First-principles data

According to r2SCAN+rVV10, CsCdThPSe2 in Cmcm has a bulk modulus B_0 of 30 GPa.

According to r2SCAN+U, K2CuCrF6 in Fm-3m has a bulk modulus B_0 of 69 GPa.

According to r2SCAN, Ta2AlC MAX phase in P63/mmc has a bulk modulus B_0 of 208 GPa. As measured, it has a bulk modulus of 251 GPa (by compression in a diamond-anvil cell).

According to r2SCAN+rVV10, Cd2Sn2Sb3As in C2 has a bulk modulus B_0 of 48 GPa.

At the r2SCAN+rVV10 level, AlNbCl8 in Immm shows a bulk modulus B_0 of 9 GPa.

At the r2SCAN level, CsSc6NiIr5Al2Te2 in P-4m2 shows a bulk modulus B_0 of 65 GPa.

According to r2SCAN, Ba2FePdCuZnAs4 in Pccm has a bulk modulus B_0 of 62 GPa.

According to r2SCAN, CaAl2O4 in Fd-3m has a bulk modulus B_0 of 178 GPa.